## monoclinic CdPTe3 (No. 12)
HSE06@PBE results
theoretical bandgap energy: 0.9 eV

## monoclinic NbWReS6 (No. 8), ultrathin sheet, 1 layer thick
PBE+D3(BJ) results
theoretical bandgap energy: 1.4 eV

## hexagonal ZrSiC2 (10-10) surface (No. 186), 11.4-Å-thick slab
DFT (PBE) results
remark: doubtful: the gap is so narrow that the bands may be crossed or inverted
theoretical bandgap energy: 0.1 eV

## rhombohedral Zn2SSe (No. 160)
revPBE+D3(BJ) results
theoretical bandgap energy: 1.6 eV

## AgCu2Sn (P-6m2)
r2SCAN+D3(BJ) results
theoretical bandgap energy: 0.0 eV

## tetragonal PbSnSe2 (1 0 0) surface (No. 129), 8.7-Å-thick slab
DFT-LDA results
theoretical bandgap energy: 0.7 eV

## CdZnSe2 (R3m)
HSE06@PBE results
theoretical bandgap energy: 1.6 eV
experiment: CdZnSe2 (alloy, F-43m): band gap 2.1 eV (experimental value quoted from Adachi's 2009 compilation)

## ZnCd3Se2STe (Pm)
GLLB-SC results
theoretical bandgap energy: 1.1 eV

## hexagonal InGa2P3 (10-10) surface (No. 186), 6.8-Å-thick slab
HSE06@PBE results
theoretical bandgap energy: 2.0 eV

## Sr (Fm-3m), (001) surface, 12.0 Å film
DFT (PBE) results
theoretical bandgap energy: 0.0 eV
experiment: bulk Sr (Fm-3m): band gap 0 eV (a metal, no gap)

## rhombohedral SbI3
r2SCAN+D3(BJ) results
theoretical bandgap energy: 2.3 eV
experiment: band gap 2.2 eV

## monoclinic Al3GaNAs3 (No. 8)
DFT (PBE) results
theoretical bandgap energy: 0.6 eV

## rhombohedral KYF4 (11-20) surface (No. 166), 7.9-Å-thick slab
HSE06@PBE results
theoretical bandgap energy: 8.5 eV

## chalcopyrite CuGaS2 (No. 122)
GLLB-SC results
theoretical bandgap energy: 1.8 eV
experiment: band gap 2.4 eV (chalcopyrite)

## Ge-I (0 0 1) surface, H-capped slab of thickness 5.8 Å
HSEsol results
theoretical bandgap energy: 2.5 eV

## orthorhombic K2NaAlAs2 (0 1 0) surface (No. 72), 7.6-Å-thick slab
HSE06@PBE results
theoretical bandgap energy: 1.2 eV

## 2H-SiGe
HSEsol results
theoretical bandgap energy: 0.9 eV
experiment: Si0.5Ge0.5 (alloy, amorphous): optical gap 1.45 eV (film, hydrogenated a-Si,Ge:H, about 50 at.% Ge, glow discharge, Tauc plot)

## cubic Li3Sb (1 1 0) surface, 9.2-Å-thick slab
DFT (PBEsol) results
theoretical bandgap energy: 0.9 eV
experiment: bulk Li3Sb (β, Fm-3m): band gap 1.25 eV

## monoclinic Ga5As4Sb (No. 8)
HSE06@PBE results
theoretical bandgap energy: 0.9 eV

## hexagonal WS2 (No. 194), ultrathin sheet, 2 ML
rVV10 results
theoretical bandgap energy: 1.4 eV
experiment: WS2 (monolayer, P63/mmc): optical gap 1.97 eV (monolayer, photoluminescence)

## scheelite ZrGeO4 (0 0 1) surface, 7.9-Å-thick slab
vdW-DF-cx results
theoretical bandgap energy: 3.9 eV

## rhombohedral GaTe (No. 160), ultrathin sheet, 1 layer thick
HSE06@PBE results
theoretical bandgap energy: 2.1 eV
experiment: GaTe (C2/m): band gap 1.67 eV (nanostructure, 4 layers, room-temperature photoluminescence peak)

## orthorhombic CsPbBr3 (Pnma), (010) surface, 9.3 Å film
PW91 results
theoretical bandgap energy: 3.3 eV

## Pt2Pd2Se4Te3S, sheet
PBE0@PBE results
theoretical bandgap energy: 2.7 eV

## tetragonal LaPtGe (1 1 0) surface (No. 109), 7.5-Å-thick slab
r2SCAN+SOC results
theoretical bandgap energy: 0.0 eV
experiment: bulk LaPtGe (tI12 (LaPtSi type), I41md): band gap 0 eV (a metal, no gap)

## Ga4TaNb3O16 (I-42m)
DFT (r2SCAN) results
theoretical bandgap energy: 2.2 eV

## monoclinic In3Ga2Al3P8 (No. 8)
HSEsol results
theoretical bandgap energy: 2.0 eV

## CsCl-type KI (1 1 0) surface, 12.3-Å-thick slab
PBE0@PBE results
theoretical bandgap energy: 4.7 eV
experiment: bulk KI (rocksalt, Fm-3m): band gap 6.0 eV

## trigonal InGa5P3As3 (No. 157)
HSE06@PBE results
theoretical bandgap energy: 1.1 eV

## rhombohedral BeZnS2 (11-20) surface (No. 160), 7.2-Å-thick slab
GLLB-SC results
theoretical bandgap energy: 5.2 eV

## monoclinic MgMnS2 (0 1 0) surface (No. 8), 5.5-Å-thick slab
hybrid DFT (HSE06) results
remark: not the ground state
theoretical bandgap energy: 2.2 eV

## cubic SrZrO3 (No. 221)
AM05 results
theoretical bandgap energy: 3.2 eV